Calculated properties

alpha-tungsten diphosphide, substitutional Nb impurity at the W site (NbW), 1 in 12 / r2SCAN / substitution energy: -1.02 eV
intermetallic IrPdZnSn (space group I-4m2), neutral Ir-site vacancy (VIr), 32-atom cell, from the pure elements / SOGGA11 / defect formation energy: 0.51 eV
TiNb2Mo3 (space group P4/mmm), (110) surface, 4.5 Å film / PBEsol / surface energy: 2.71 J/m²
intermetallic VMnGa (1 0 0) surface (space group I4mm), 11.8 Å film / r2SCAN (remark: doubtful) / surface energy: 0.54 J/m²
InAu2Sb (indium gold antimonide) (space group P4/mmm), (1 1 0) face, 11.2 Å film / r2SCAN / surface energy: 0.44 J/m²
marcasite-type NiSe2 (space group Pnnm), (100) surface, 7.3 Å film / MS-PBEl / work function: 4.84 eV
Mg2Sc3Pd4 (space group P-3m1) / PBEsol / lowest optical phonon at the zone centre (negative if imaginary): 58.14 cm⁻¹
Hf7NbRh2Zn2 (space group Cm), close pair / HSE06 / density of states within about 0.4 eV of the Fermi level: 0.483 states/eV per atom
Pd2Sn (space group Pnma) / PBEsol / lattice constant a: 5.637 Å / lattice constant b: 4.315 Å / lattice constant c: 8.108 Å [observed: a = 5.662 Å (X-ray diffraction, on the paper's own axes)]
Cs2PbF2Cl2 (space group I4/mmm) / r2SCAN / mean electron mass: 0.58 electron masses
CdHgS2 (cadmium mercury sulfide) (space group I-42d), (1 1 0) face, 4.1 Å film / HSE06 / calculated smallest direct gap: 2.498 eV
intermetallic Nb4Pt (1 0 0) surface (space group C2/m), 13.2 Å film / SOGGA (remark: doubtful: it includes the strain energy of another functional's geometry) / surface energy: 3.49 J/m²
Ti6CoS2 (titanium cobalt sulfide) (space group P-62m) / PBEsol+DMFT / largest lasting moment of a d shell in the paramagnet: 0.137 μB / largest instantaneous moment of a d shell: 1.630 μB / mass enhancement of the quasiparticles: 1.208
intermetallic Ti4Ir3, thin film exposing the (10-10) face, about 13 Å thick, with Zr for the outermost Ti / r2SCAN / density of states within about 0.2 eV of the Fermi level: 0.735 states/eV per atom
Mg2Ir3Sb (magnesium iridium antimonide), thin film exposing the (10-10) face, about 8 Å thick (on the ordered crystal's own axes), with Cd for the outermost Mg / PBEsol / density of states within about 0.2 eV of the Fermi level: 0.633 states/eV per atom
SrRh2Ga2 (space group Fddd) / GAM (remark: doubtful: it relaxed to a cell whose proportions differ from the given one's by over 8%) / energy of formation: -0.50 eV per atom
In2Ga5P4As3 (space group Cm), neutral In-site vacancy (VIn) (site 1 of 2), 28-atom cell / r2SCAN / mean outward shift of the defect site's first shell of neighbours: -0.246 Å / largest shift of a host atom: 0.294 Å
barium thiosilicate (space group Ama2) / PET-OMat-S (machine-learned potential) / volume: 29.3 Å³ per atom
Ba2Y2O5 (space group C2/m), (010) surface, 6.4 Å film / HSE06 / mean distance to the nearest neighbour: 2.293 Å / distance between the film's outermost nuclei: 4.285 Å / shortest distance between two atoms: 2.132 Å
InMnF3 (indium manganese fluoride) (space group P-1) / r2SCAN+rVV10 (remark: not the ground state) / largest spin moment on one atom: 4.351 μB
intermetallic Ru5Ni2 (10-11) surface (space group R-3m), 11.4 Å film / PBEsol / density of states within about 0.2 eV of the Fermi level: 1.318 states/eV per atom
scandium monoxide (10-10) surface (space group R-3m), 9.5 Å film / r2SCAN / work function: 3.22 eV
BaAgCrTe3 (barium silver chromium telluride) (space group P21/m), substitutional Na impurity at the Ba site (NaBa), 1 in 4 / r2SCAN (remark: doubtful: the moment doesn't fit the electron count, so bands are partly filled on this k-mesh) / net spin moment of the cell: 11.61 μB / largest spin moment on one atom: 3.372 μB
CuPS (0 1 0) surface (space group Pnma), 7.1 Å film / HSE03 (remark: doubtful: this k-mesh is coarse for a metal) / electron affinity: 5.34 eV